Simulation summary

At the revTPSS level, tetragonal Sr2PbO4 [I4/mmm] shows a reciprocal of the direction-averaged inverse hole effective mass of 1.428 m₀.
According to TASK, triclinic PdS2Br6 [P-1] (remark: doubtful) has a reciprocal of the direction-averaged inverse hole effective mass of 1.666 m₀.
At the DFT (PBEsol) level, monoclinic Co4Cu5Ni [P2/m] (-0.8% strain applied along the [100] axis) shows a DOS within ~0.2 eV of E_F of 1.119 states/eV per atom, a spin polarization near the Fermi level of -66.34 %, a largest local spin magnetic moment μ_spin of 1.637 μ_B, a strain-induced change in total energy of 0.483 meV/atom and a stress along the uniaxial loading direction (positive for tension) of -1.603 GPa.
According to MGGAC, orthorhombic ordered In0.5Ga0.5S0.5Te0.5 [Ima2] has a theoretical band-gap energy of 0.89 eV.
According to rSCAN, cubic Sc6In2N [Fm-3m] (+3% biaxial strain parallel to (111)) has a DOS within ~0.2 eV of E_F of 1.012 states/eV per atom.
According to SCAN+rVV10, tetragonal Ni2CoAl3 [P4/mmm] (in the Pt2CoAl3 lattice) has a DOS within ~0.2 eV of E_F of 0.434 states/eV per atom.
According to HSE06 hybrid DFT, Zr3GeN [Cmcm] has a theoretical band-gap energy of 0.00 eV.
According to DFT (PBEsol), orthorhombic VPtGa [Cmcm] has a heat of formation of -0.50 eV/atom.
At the HSE06+D3 level, C4H10N4S2 [P-1] (at 4 GPa) shows a mass density of 1.770 g/cm³, a mean nearest-neighbor separation of 1.134 Å and an average first-shell bond length around the S site of 1.682 Å.
At the r2SCAN+D3(BJ) level, monoclinic Al2Se5 [C2/m] (under 1.5 GPa) shows a theoretical band-gap energy of 1.57 eV.
At the r2SCAN+D3(BJ) level, orthorhombic CF3I [Cmce] shows a length of lattice vector a of 7.137 Å, a cell length b of 5.818 Å, a unit-cell edge length c of 19.71 Å, a mass density of 3.179 g/cm³, a mean nearest-neighbor separation of 1.497 Å and a d_min(C–first shell) of 1.329 Å. In experiments on CF3I (Cmce), a = 7.535, b = 5.849, c = 19.323 Å (130 K, high-resolution neutron powder diffraction, on the paper's own axes).
At the DFT (PBEsol) level, trigonal Cr2TiW2N5 [P3m1] (ordered P3m1 structure with 10% unlike-atom pairs) shows a DOS within ~0.4 eV of E_F of 0.615 states/eV per atom, a spin polarization near the Fermi level of 6.41 % and a largest local spin magnetic moment μ_spin of 0.294 μ_B.